Calculated properties

When orthorhombic Zr3SiP (space group Cmcm, No. 63) is calculated with r²SCAN, the average DOS within approximately ±0.2 eV of the Fermi level is 0.661 states/eV per atom, the G_VRH is 48.00 GPa, the VRH Young's modulus is 127.8 GPa, the Hill-averaged Poisson ratio is 0.331, the polycrystalline P-wave velocity is 5.847 km/s and the polycrystalline transverse sound velocity is 2.936 km/s.
When cubic neodymium gallium oxide (NdGaO3) (space group Pm-3m, No. 221) is calculated with GGA-PBEsol, the average DOS within approximately ±0.2 eV of the Fermi level is 1.606 states/eV per atom, the spin polarization near the Fermi level is 100 % and the maximum local spin moment is 2.875 Bohr magnetons. In experiments on NdGaO3 (Pnma), the ordered moment is 1.1 μB (for Nd, powder neutron diffraction).
When tetragonal intermetallic HfCr4Ga3 (space group P4/mmm, No. 123) is calculated with r²SCAN, the average DOS within approximately ±0.2 eV of the Fermi level is 0.481 states/eV per atom, the spin polarization near the Fermi level is -38.86 %, the G_VRH is 69.05 GPa, the VRH Young's modulus is 169.1 GPa, the C11 is 150.5 GPa and the C12 is 78.54 GPa.
We ran MVS on trigonal Cr4Zn2CN (space group P-3m1, No. 164) and found that its average DOS within approximately ±0.2 eV of the Fermi level is 0.806 states/eV per atom.